monoclinic ThZrN2Te (space group P2_1/m, No. 11) / DFT (r2SCAN) / theoretical minimum direct band gap with spin-orbit coupling: 2.00 eV
W3MoSe2S6 (space group P3m1) / r2SCAN+rVV10 / theoretical minimum direct band gap with spin-orbit coupling: 0.58 eV
orthorhombic CsCuHfS3 (space group Cmcm, No. 63) / DFT (r2SCAN) / theoretical minimum direct band gap with spin-orbit coupling: 1.00 eV; vs experimental value: band gap = 1.7 eV (powder, diffuse reflectance)
orthorhombic K2MgPb (space group Cmcm, No. 63) / DFT (r2SCAN) / theoretical minimum direct band gap with spin-orbit coupling: 0.23 eV
monoclinic LaAlTe3 (space group C2/m, No. 12) / r2SCAN+rVV10 / theoretical minimum direct band gap with spin-orbit coupling: 0.92 eV
rhombohedral KNaPa2O6 (space group R3, No. 146) / DFT (r2SCAN) / theoretical minimum direct band gap with spin-orbit coupling: 2.83 eV
Ag5SbO5 (space group C2/m) / DFT (r2SCAN) / theoretical minimum direct band gap with spin-orbit coupling: 0.41 eV
orthorhombic Cd2I3Br (space group Pmm2, No. 25) / r2SCAN+rVV10 / theoretical minimum direct band gap with spin-orbit coupling: 2.19 eV
vanadinite (Pb5V3O12Cl) / DFT (r2SCAN) / theoretical minimum direct band gap with spin-orbit coupling: 3.08 eV; vs experimental value: band gap = 2.99 eV (powder, diffuse reflectance)
triclinic CuGaI3Br (space group P1, No. 1) / r2SCAN+rVV10 / theoretical minimum direct band gap with spin-orbit coupling: 1.96 eV
trigonal CdPaTaO6 (space group P-31c, No. 163) / DFT (r2SCAN) / theoretical minimum direct band gap with spin-orbit coupling: 3.51 eV
trigonal Ra2H3Cl (space group P-3m1, No. 164) / DFT (r2SCAN) / theoretical minimum direct band gap with spin-orbit coupling: 3.12 eV
trigonal Pt2HfO6 (space group P-31m, No. 162) / DFT (r2SCAN) / theoretical minimum direct band gap with spin-orbit coupling: 1.84 eV
orthorhombic Rb3PaTe4 (space group Cmmm, No. 65) / r2SCAN+rVV10 / theoretical minimum direct band gap with spin-orbit coupling: 0.78 eV
K3Bi5Cu2S10 (space group Pnnm) / r2SCAN+rVV10 / theoretical minimum direct band gap with spin-orbit coupling: 0.40 eV
monoclinic Sr3TiTa4O15 (space group Pc, No. 7) / DFT (r2SCAN) / theoretical minimum direct band gap with spin-orbit coupling: 3.42 eV
monoclinic Rb2ThBr4Cl2 (space group C2/m, No. 12) / r2SCAN+rVV10 / theoretical minimum direct band gap with spin-orbit coupling: 4.51 eV
LuIrZn4 (space group F-43m) / DFT (r2SCAN) / theoretical minimum direct band gap with spin-orbit coupling: 0.92 eV
orthorhombic Ag2HgSeCl2 (space group Cmc2_1, No. 36) / r2SCAN+rVV10 / theoretical minimum direct band gap with spin-orbit coupling: 1.80 eV
orthorhombic Ba2OIF (space group Cmme, No. 67) / r2SCAN+rVV10 / theoretical minimum direct band gap with spin-orbit coupling: 3.98 eV
orthorhombic BiSbO4 (space group Cmcm, No. 63) / DFT (r2SCAN) / theoretical minimum direct band gap with spin-orbit coupling: 2.97 eV
monoclinic AgSbSe2 (space group C2/c, No. 15) / r2SCAN+rVV10 / theoretical minimum direct band gap with spin-orbit coupling: 1.05 eV
orthorhombic KY2AuTe4 (space group Cmcm, No. 63) / r2SCAN+rVV10 / theoretical minimum direct band gap with spin-orbit coupling: 0.99 eV
rhombohedral Cs2PbZr3O8 (space group R3m, No. 160) / DFT (r2SCAN) / theoretical minimum direct band gap with spin-orbit coupling: 3.88 eV
orthorhombic CsNaPbO3 (space group Cmcm, No. 63) / DFT (r2SCAN) / theoretical minimum direct band gap with spin-orbit coupling: 1.39 eV
monoclinic AuSbI4 (space group C2/c, No. 15) / r2SCAN+rVV10 / theoretical minimum direct band gap with spin-orbit coupling: 1.91 eV
cubic ZnPt(CN)6 (space group Fm-3m, No. 225) / DFT (r2SCAN) / theoretical minimum direct band gap with spin-orbit coupling: 5.57 eV
monoclinic K2CaThTe4 (space group P2/m, No. 10) / r2SCAN+rVV10 / theoretical minimum direct band gap with spin-orbit coupling: 1.45 eV
orthorhombic Na3I2Br (space group Immm, No. 71) / r2SCAN+rVV10 / theoretical minimum direct band gap with spin-orbit coupling: 4.11 eV
trigonal KTlSnF6 (space group P-31c, No. 163) / DFT (r2SCAN) / theoretical minimum direct band gap with spin-orbit coupling: 4.80 eV
monoclinic Cu2Ga2TeSe3 (space group C2, No. 5) / DFT (r2SCAN) / theoretical minimum direct band gap with spin-orbit coupling: 0.51 eV
triclinic Ba5Hf2N6 (space group P-1, No. 2) / DFT (r2SCAN) / theoretical minimum direct band gap with spin-orbit coupling: 1.94 eV